{"compound": "Na2LiSb", "space_group": "F-43m", "method": "DFT-PBEsol", "remark": "doubtful", "static dielectric constant κ": 20.1}
{"compound": "monoclinic BaBiO3", "space_group": "C2/m", "system": "-2% biaxial strain in the (001) plane", "method": "DFT-r2SCAN", "V/N [Å^3/atom]": 16.2, "expt.": "unstrained BaBiO3 (C2/m): volume = 16.42 Å³/atom (diffraction)"}
{"compound": "KRbLaYTe4", "space_group": "P2/m", "method": "r2SCAN+D3(BJ)-ATM", "static dielectric constant κ": 11.8}
{"compound": "Ta2Cu", "space_group": "Fmmm", "method": "DFT-r2SCAN", "V/N [Å^3/atom]": 15.9}
{"compound": "Ba2V3O9", "space_group": "P2_1", "method": "HSEsol", "net magnetization [μB per atom]": 0.07}
{"compound": "Y2GaSi2", "space_group": "Immm", "method": "DFT-r2SCAN", "electron-phonon resistivity at 300 K [micro-ohm cm]": 27.1}
{"compound": "BeHgGe2P4", "space_group": "I-4", "method": "MS0", "V/N [Å^3/atom]": 19.6}
{"compound": "AgInSn", "space_group": "Pmc2_1", "method": "r2SCAN+D3(BJ)", "electronic density of states near the Fermi level (within about 0.4 eV) [states/eV per atom]": 0.366}
{"compound": "LuGaB2O6", "space_group": "R-3", "method": "TM", "computed energy band gap [eV]": 4.89}
{"compound": "InAuI2", "space_group": "C2/m", "system": "+1% [100] uniaxial strain, lateral dimensions fixed", "method": "DFT-r2SCAN", "computed lowest direct bandgap [eV]": 1.371}
{"compound": "In3Al2N4As", "space_group": "R3m", "system": "-2% equibiaxial strain in (10-10)", "method": "DFT-PBEsol", "electronic density of states near the Fermi level (within about 0.2 eV) [states/eV per atom]": 0.055, "ΔE vs. the undeformed cell [meV per atom]": 8.786, "mean biaxial stress (tension positive) [GPa]": -4.419}
{"compound": "ZrTe", "space_group": "P4/nmm", "system": "-1.2% equibiaxial strain in (001)", "method": "HSE06+D3(BJ)", "computed energy band gap [eV]": 0.00}